Computed values

Formula & Space group & System & Method & Remark & Result & expt. \\
\hline
MgHgSeTe & R3m, no. 160 & substitutional Tl impurity at the Hg site (TlHg), with 14.3% thallium & LAK & doubtful & calculated largest E$_{g}$ near the Fermi energy 0.218 eV & - \\
Y$_{2}$TeO$_{6}$ & R$\bar{3}$, no. 148 & - & LAK & - & calculated largest E$_{g}$ near the Fermi energy 3.770 eV; calculated energy gap between occupied and unoccupied states 3.770 eV & - \\
K$_{9}$Te$_{3}$H$_{2}$F & P$\bar{3}$m1, no. 164 & substitutional Cl impurity at the Te site (ClTe) (site 2 of 2), 1/6 substitution & HSE06@PBE & - & calculated largest E$_{g}$ near the Fermi energy 2.303 eV; calculated energy gap between occupied and unoccupied states 0.987 eV; total spin magnetic moment of the cell 1 μB; largest atomic spin magnetic moment 0.017 μB & - \\
YNbO$_{4}$ (yttrium niobate) & P2$_{1}$, no. 4 & - & HSE06@PBE & - & calculated largest E$_{g}$ near the Fermi energy 4.501 eV; calculated energy gap between occupied and unoccupied states 4.501 eV & YNbO4 (C2/c): optical gap 4.1 eV (absorbance spectrum) \\
HfSiO$_{4}$ (hafnium silicate) & I4$_{1}$/amd, no. 141 & - & DFT-r2SCAN & - & calculated largest E$_{g}$ near the Fermi energy 5.997 eV; calculated energy gap between occupied and unoccupied states 5.997 eV & HfSiO4 (amorphous): band gap 6.0 eV \\
Sr2MgB2O6 & C2/m & - & HSE06@PBE & - & calculated largest E$_{g}$ near the Fermi energy 6.379 eV; calculated energy gap between occupied and unoccupied states 6.379 eV & optical gap 7.21 eV (single crystal, UV cut-off edge in transmission) \\
In$_{2}$GaP$_{3}$ & P3m1, no. 156 & - & HSE06@PBE & - & calculated largest E$_{g}$ near the Fermi energy 1.346 eV; calculated energy gap between occupied and unoccupied states 1.346 eV & - \\
Zn2SSe & P3m1 & neutral Zn vacancy (site 6 of 6), 36-atom cell & DFT-PBE & doubtful: the moment doesn't fit the electron count, so bands are partly filled on this k-mesh & calculated largest E$_{g}$ near the Fermi energy 1.178 eV; calculated energy gap between occupied and unoccupied states 0.000 eV & - \\
In$_{4}$GaAlP$_{6}$ & P1, no. 1 & neutral In-site vacancy (VIn) (site 2 of 4), cell size N$_{atoms}$ = 36 & revPBE+D3(BJ) & - & calculated largest E$_{g}$ near the Fermi energy 0.499 eV; calculated energy gap between occupied and unoccupied states 0.000 eV & - \\
ordered Ge$_{1.5}$Si$_{1.5}$N$_{4}$ & P$\bar{6}$, no. 174 & neutral Ge self-interstitial (Ge$_\text{i}$), cell size N$_{atoms}$ = 28 & DFT-PBE & - & calculated largest E$_{g}$ near the Fermi energy 2.651 eV; calculated energy gap between occupied and unoccupied states 0.189 eV & - \\
SnSi$_{2}$O$_{6}$ & C2, no. 5 & substitutional vanadium impurity at the Sn site, 1/4 substitution & HSE03 & doubtful & calculated largest E$_{g}$ near the Fermi energy 2.623 eV & - \\
SiO2 & P1 & neutral Si vacancy (site 3 of 4), 24-atom cell & HSE06@PBE & - & calculated largest E$_{g}$ near the Fermi energy 3.889 eV; calculated energy gap between occupied and unoccupied states 1.562 eV; total spin magnetic moment of the cell 2 μB; largest atomic spin magnetic moment 0.448 μB & undoped SiO2 (phase not stated): band gap 9.0 eV (300 K) \\
Si$_{2}$GeO$_{6}$ & C2, no. 5 & substitutional Ag impurity at the Ge site (AgGe), 1/4 substitution & HSE06@PBE & - & calculated largest E$_{g}$ near the Fermi energy 3.612 eV; calculated energy gap between occupied and unoccupied states 0.811 eV; total spin magnetic moment of the cell 1 μB; largest atomic spin magnetic moment 0.186 μB & - \\
VAsO$_{5}$ (vanadyl arsenate) & Pmn2$_{1}$, no. 31 & substitutional Mo impurity at the As site (Mo$_\text{As}$), 1/4 substitution & HSE03 & doubtful & calculated largest E$_{g}$ near the Fermi energy 1.539 eV & - \\
ilmenite-type zinc metastannate & - & substitutional Cd impurity at the Zn site (CdZn), 1/8 substitution & DFT (LDA) & - & calculated largest E$_{g}$ near the Fermi energy 1.227 eV; calculated energy gap between occupied and unoccupied states 1.227 eV & undoped ZnSnO3 (R-3): optical gap 3.7 eV (at an unstated temperature, by optical absorption) \\
Sr$_{2}$CaO$_{3}$ & P$\bar{3}$m1, no. 164 & neutral Ca-site vacancy (VCa), biaxially strained by -2.4% in the (0001) plane ({111} in cubic notation), cell of 24 atoms & DFT (LDA) & - & calculated largest E$_{g}$ near the Fermi energy 3.369 eV; calculated energy gap between occupied and unoccupied states 0.000 eV & - \\
Sn$_{3}$S$_{2}$Se$_{4}$ & - & sheet & DFT-HSE06 & - & calculated largest E$_{g}$ near the Fermi energy 1.646 eV; calculated energy gap between occupied and unoccupied states 1.646 eV & - \\
kyanite (Al2SiO5) & P-1 & - & DFT-PBEsol & - & calculated largest E$_{g}$ near the Fermi energy 5.528 eV; calculated energy gap between occupied and unoccupied states 5.528 eV & band gap 9.4 eV (kyanite, 300 K, normal-incidence specular reflectance) \\
PdBr2 & C2/c & - & rVV10 & - & calculated largest E$_{g}$ near the Fermi energy 0.353 eV; calculated energy gap between occupied and unoccupied states 0.353 eV & - \\
In$_{2}$GaN$_{3}$ & P3m1, no. 156 & substitutional Zn impurity at the In site (ZnIn) (site 1 of 2), 1/8 substitution & DFT-HSE06 & - & calculated largest E$_{g}$ near the Fermi energy 0.965 eV; calculated energy gap between occupied and unoccupied states 0.000 eV & - \\
CsMnSb & P4/nmm, no. 129 & neutral Mn self-interstitial (Mn$_\text{i}$), cell size N$_{atoms}$ = 24 & DFT-HSE06 & - & calculated largest E$_{g}$ near the Fermi energy 0.280 eV; calculated energy gap between occupied and unoccupied states 0.221 eV; total spin magnetic moment of the cell 3 μB; largest atomic spin magnetic moment 4.342 μB & - \\
AgCrS2 & R3m & neutral S vacancy (6-fold site), under -2% of biaxial strain in the (0001) plane, 28-atom cell & PBEsol0 & - & calculated largest E$_{g}$ near the Fermi energy 1.800 eV; calculated energy gap between occupied and unoccupied states 1.800 eV; total spin magnetic moment of the cell 21 μB; largest atomic spin magnetic moment 2.833 μB & - \\
ordered Ga$_{0.5}$Al$_{0.5}$N & P3m1, no. 156 & - & r2SCANh & - & calculated largest E$_{g}$ near the Fermi energy 4.128 eV; calculated energy gap between occupied and unoccupied states 4.128 eV & - \\
NaCaHSiO$_{4}$ & P2$_{1}$, no. 4 & neutral O-site vacancy (VO) (site 1 of 4), cell size N$_{atoms}$ = 32 & PBE0@PBE & - & calculated largest E$_{g}$ near the Fermi energy 5.027 eV; calculated energy gap between occupied and unoccupied states 5.027 eV & - \\